Simulation summary

DFT-PBEsol run on monoclinic PbAl2O4 (space group P21/m) finished: formation energy = -2.53 eV/atom
PET-OMAD-S (machine-learned potential) run on PbSn2MgS4 (space group P2/m) finished: formation energy = -0.69 eV/atom
Stillinger-Weber (force field) run on rhombohedral Cd5Hg2Te7 (space group R3m), +3% equibiaxial strain in (0001), other strain components zero finished: energy relative to the unstrained cell = 18.14 meV/atom, mean in-plane stress, positive in tension = 2.708 GPa
HSE06+D3(BJ) run on Zn4SbP3Br4 (space group Cm), on the lattice of Zn4SbP3I4 finished: calculated band gap = 0.70 eV
hybrid DFT (HSE06) run on tetragonal InS (space group I4/mmm) finished: volume = 22.2 Å³/atom [expt.: InS (Pnnm): volume = 23.29 Å³/atom (diffraction)]
TASK run on TeAsBr (space group P3m1), on the lattice of TeAsI finished: hole mass (harmonic mean over directions) = 1.004 m_e
hybrid DFT (HSE06) run on orthorhombic MgHgZnTe3 (space group Imm2), [010], [001] shear strain component = +1.8% finished: electron effective mass = 0.11 m_e
DFT (LDA) run on NbIr (space group P4/mmm) finished: volume = 15.3 Å³/atom [expt.: volume = 15.66 Å³/atom (diffraction)]